Simulation summary

zincblende mercuric selenide (space group F$\bar{4}$3m); PBEsol; bulk modulus K: 52 GPa [observed: bulk modulus 50 GPa]
Nb$_3$Mo$_3$C$_5$N (space group P31m); PBEsol; bulk modulus K: 292 GPa
ScBiAlGaO6 (space group R3); PBEsol; bulk modulus K: 161 GPa
Cd8Se3STe4 (space group P3m1); Stillinger-Weber (force field); bulk modulus K: 48 GPa